Simulation summary

Crystal & Symmetry & Case & Theory & Remark & Result & observed \\
\hline
modified pyrochlore RbNiCrF$_6$ & #74 & - & PBE+U & - & magnetic moment per atom 0.00 Bohr magnetons per atom & - \\
Sr$_2$TiSnO$_6$ & #123 & at 4 GPa & DFT (LDA) & - & V/N 12.0 Å^3/atom & - \\
TaNbO$_5$ & #25 & +1% uniaxial strain along [001] & DFT (PBE) & - & hole effective mass (harmonic mean over directions) 1.913 mₑ; total energy per atom referenced to zero strain 1.048 meV atom⁻¹; uniaxial stress (tension positive) 2.704 GPa & - \\
beta-BiI & - & +3.6% biaxial strain in the (100) plane & PBE+D3(BJ) & - & V/N 41.1 Å^3/atom & unstrained BiI (C2/m): volume = 39.78 Å³/atom (diffraction) \\
ZnV$_2$O$_6$ & #5 & - & PBE0 & - & calculated direct gap E$_g$,dir 4.875 eV & ZnV2O6 (C2/m): smallest direct gap = 2.6 eV (powder, diffuse reflectance) \\
B$_6$P$_3$AsSb$_2$ & #6 & - & r2SCAN+rVV10 & doubtful: it includes the strain energy of another functional's geometry & heat of formation -0.05 eV per atom & - \\
RuPd$_2$Co$_3$Si$_3$ & #38 & - & DFT (r2SCAN) & - & V/N 12.4 Å^3/atom & - \\
AlB$_7$N$_8$ & #187 & - & PBE+D3(BJ) & - & length of lattice vector a 2.610 Å; cell parameter along the c axis 26.87 Å; crystal density 2.248 g cm⁻³; nearest-neighbor distance averaged over all atoms 1.507 Å; minimum distance from N to its nearest neighbors 1.507 Å; longest N–neighbour distance in the first coordination sphere 1.507 Å & - \\
Cu$_2$PbPAs & #99 & - & DFT (PBEsol) & - & length of lattice vector a 3.714 Å; cell parameter along the c axis 7.348 Å; crystal density 7.212 g cm⁻³; nearest-neighbor distance averaged over all atoms 2.496 Å & - \\
CSi5 & P3m1 & - & DFT (PBEsol) & - & incompressibility 101 GPa & - \\
Hf$_8$C$_3$N$_3$ & #12 & +2% biaxial strain in the (001) plane & DFT (r2SCAN) & - & longest Hf–neighbour distance in the first coordination sphere 2.362 Å; ε$_{zz}$ (z normal to the (001) plane) -1.429 % & - \\
Si & #166 & at 10 GPa & DFT (PBE) & - & near-Fermi-level density of states (DOS, window half-width ≈ 0.4 eV) 0.414 states/eV per atom; ΔH relative to Pm-3m 9.84 meV atom⁻¹ & - \\
HfRuN$_2$ & #187 & - & DFT (PBE) & - & V/N 11.0 Å^3/atom & - \\
Sc3InN4 & Cmmm & - & SevenNet-0 (machine-learned potential) & - & total energy with respect to the C2/m configuration with 42% unlike-atom pairs 5.381 meV atom⁻¹ & - \\
cuprite-type Ag2O & Pn-3m & - & DFT (r2SCAN) & doubtful: the gap is so narrow that the bands may be inverted & hole effective mass (harmonic mean over directions) 0.529 mₑ & - \\
HfZrTiN$_3$ & #156 & on the lattice of HfZrVN3 & DFT (PBEsol) & - & nearest-neighbor distance averaged over all atoms 2.171 Å; average Ti-site bond length (6 nearest neighbors) 2.141 Å & - \\
beta-InSe & - & +0.8% biaxial strain in the (0001) plane & HSE06@PBE & - & calculated bandgap 0.82 eV & InSe (P63/mmc): band gap = 1.34 eV (as the energy of the lowest free exciton, at 17 K, by optical absorption, on a single crystal) \\
Ti$_2$SiTe$_6$ & #12 & +1% biaxial strain in the (001) plane & PBE+D3(BJ) & doubtful & total energy per atom referenced to zero strain 1.620 meV atom⁻¹ & - \\
Pb2HfNbO6 & P4/mmm & 9 GPa & revTPSS & - & total density of states (TDOS) at E$_F$ 0.386 states/eV per atom & - \\
SrCaZr$_2$O$_6$ & #44 & - & DFT (PBEsol) & - & calculated direct gap E$_g$,dir 3.715 eV & - \\
CdHgZn$_2$S$_4$ & #156 & +2% biaxial strain in the (10-10) plane & DFT (PBEsol) & - & total energy per atom referenced to zero strain 5.830 meV atom⁻¹; average of the two in-plane principal stresses (tension taken as positive) 2.112 GPa & - \\
CsNa5S6 & Amm2 & - & DFT (LDA) & - & V/N 23.6 Å^3/atom & - \\
Ag$_2$TaNbO$_6$ & #146 & +2% biaxial strain in the (0001) plane, other dimensions held & MACE-MPA-0 (machine-learned potential) & - & total energy per atom referenced to zero strain 8.486 meV atom⁻¹; average of the two in-plane principal stresses (tension taken as positive) 4.925 GPa & - \\
Ge$_{3}$PbSSeTe$_{2}$ & Pm, no. 6 & - & PET-OMat-S (machine-learned potential) & - & modulus of rigidity (Hill average) 14.88 GPa; E$_{Hill}$ 38.54 GPa; VRH Poisson's ratio 0.295; longitudinal wave velocity of the polycrystalline aggregate 2.928 km s⁻¹; transverse sound velocity v$_t$ of the polycrystalline aggregate 1.580 km s⁻¹; Debye temperature from elastic wave velocities 173.8 K & - \\